Calculated properties

formula  space group  case  functional  remark  result  measured
Mg3Zn3S2Te4  P3m1  on the lattice of Cd3Zn3S2Te4  r2SCAN  -  mean distance to the nearest neighbour 2.578 Å; mean distance from the Mg site to its 4 nearest neighbours 2.694 Å  -
L12-ordered AgCu3  -  -  PET-MAD-S 1.6 (machine-learned potential)  -  shear modulus (Hill average) 45.08 GPa; Young's modulus (Hill average) 120.4 GPa; elastic constant C11 154.9 GPa; elastic constant C12 105.3 GPa; elastic constant C44 67.20 GPa; Poisson's ratio (Hill average) 0.335  -
InCu4Sr  F-43m  with the lattice vectors of CaCu4In  PBEsol  -  electron-phonon coupling constant λ 0.277; electrons' mean free path at 300 K 9.030 nm  -
NbCs3Se3Te  R3m  -  PBEsol  -  elastic constant C33 29.50 GPa; elastic constant C44 11.14 GPa; highest zone-centre vibration of the computed cell 316.1 cm⁻¹; Poisson's ratio (Hill average) 0.308; longitudinal speed of sound in a polycrystal 2.143 km/s; transverse speed of sound in a polycrystal 1.129 km/s  -
W2Ti2CN  I-4m2  -  LDA  -  density of states within about 0.2 eV of the Fermi level 0.736 states/eV per atom  -
ordered MgTe0.75Se0.25  Amm2  -  r2SCAN  -  formation energy -1.1 eV per atom  -
zinc-blende BeTe  -  under uniaxial strain of -2.25% in the [110] direction  PET-OMat-S (machine-learned potential)  without LO-TO splitting  highest zone-center phonon frequency 473 cm⁻¹  BeTe (F-43m): highest zone-centre phonon 461 cm⁻¹ (film, Raman scattering)
MgCo3C  Pm-3m  with the lattice vectors of Co3ZnC  r²SCAN+SOC  -  density of states within about 0.2 eV of the Fermi level 0.495 states/eV per atom; largest spin moment on one atom 0.523 μB; largest orbital moment on one atom, in size 0.035 μB  -
Al2ZrSi  Cmcm  -  r2SCAN  -  formation energy -0.5 eV per atom  -
Mg2K3F7  I4/mmm  -  PBEsol  -  elastic Debye temperature 454.9 K  -
Cs3RbNa2Sb2  P3m1  -  LDA  doubtful  hole mass (harmonic mean over directions) 2.175 m_e  -
L11 CuAu  -  -  AM05  -  formation energy 0.0 eV per atom  CuAu (CuAu I, P4/mmm): formation enthalpy -17.9 kJ/mol, or -0.0929 eV/atom (298 K)